r2SCAN run on CaV4CoInSi (C2/m) finished: volume per atom = 16.1 Å3/atom
r²SCAN+rVV10 run on BiCuVO6 (P-1) finished: volume per atom = 13.7 Å3/atom
r2SCAN run on Be3 O4 Ru9 (No. 156) finished: volume per atom = 10.7 Å3/atom
r2SCAN run on Cr1 O2 Sc1 (No. 13) finished: volume per atom = 13.2 Å3/atom
r2SCAN run on As3 Si1 Ti4 (No. 187) finished: volume per atom = 17.2 Å3/atom
r2SCAN run on B2 Co3 Sc1 (No. 191) finished: volume per atom = 10.1 Å3/atom [experimental value: volume = 10.27 Å³/atom (diffraction)]
r2SCAN run on Ba1 I6 Rh1 (No. 2), non-spin-polarized finished: volume per atom = 42.4 Å3/atom
r²SCAN+rVV10 run on La2 Te5 Yb2 (No. 115) finished: volume per atom = 33.6 Å3/atom
r²SCAN+rVV10 run on B1 S3 Sb1 Se1 (No. 1) finished: volume per atom = 23.2 Å3/atom
r²SCAN+rVV10 run on O6 Rh2 Sn1 Zn1 (No. 8), non-spin-polarized finished: volume per atom = 11.3 Å3/atom
r2SCAN run on MgPdCu (I4/mmm) finished: volume per atom = 15.4 Å3/atom
r2SCAN run on WC-type MoC finished: volume per atom = 10.3 Å3/atom